r2SCAN meta-GGA gives Li<sub>3</sub>Ta<sub>4</sub>S<sub>8</sub> (space group P-3m1, trigonal) a crystal density of 6.67 g/cm^3, an E<sub>compound</sub> − E<sub>competing</sub> phases of 24 meV/atom, a cohesive energy of 5.42 eV atom⁻¹ and a total density of states (TDOS) at E<sub>F</sub> of 0.17 per eV per atom.

PBEsol+U predicts that K2CoTe2 (space group Ibam) (remark: without LO-TO splitting) has a highest-frequency Γ mode without LO–TO splitting of 210 1/cm.

r2SCAN meta-GGA gives NaAlO<sub>2</sub> (space group P3<sub>1</sub>21, trigonal) an optical dielectric constant calculated with r2SCAN of 2.50.

GGA-PBE gives Cs<sub>2</sub>Au<sub>2</sub>Hg (space group P-4m2, tetragonal) a mean atomic volume of 43 Å3/atom.

In experiments on PtSn2 (Fm-3m), the volume is 22.19 Å³/atom (diffraction). r2SCAN meta-GGA gives fluorite-type PtSn<sub>2</sub> (space group Fm-3m, cubic) a mean atomic volume of 23 Å3/atom.

HSE06 hybrid DFT gives glaserite-type K<sub>3</sub>NaMo<sub>2</sub>O<sub>8</sub> (space group P-3m1, trigonal) a theoretical VBM–CBM gap of 6.1 eV.

r2SCAN meta-GGA gives LaWO<sub>3</sub> (space group R-3c, rhombohedral) an enthalpy of formation of -2.6 eV atom⁻¹.

r2SCAN+U predicts that VOBr (space group Pmmn) has a theoretical direct band gap of 1.52 eV.

Measurements on CrO(OH) (phase not stated) find an optical gap of 3.0 eV (n-type inner layer of passive film on Cr, pH 8.5 buffer, photocurrent spectroscopy). HSE06 hybrid DFT predicts that bracewellite (CrO(OH)) has a theoretical VBM–CBM gap of 4.7 eV.

GGA-PBE predicts that PrN (space group P6<sub>3</sub>mc, hexagonal) (remark: 4f moments left out) has a total magnetic moment per atom of 0.0 μB per atom.

r2SCAN+U predicts that CoMnO2 (space group P-4m2) has an enthalpy of formation of -1.6 eV atom⁻¹.

r2SCAN+rVV10 gives Tl<sub>2</sub>ReO<sub>2</sub>F<sub>4</sub> (space group C2/m, monoclinic) an enthalpy of formation of -2.0 eV atom⁻¹.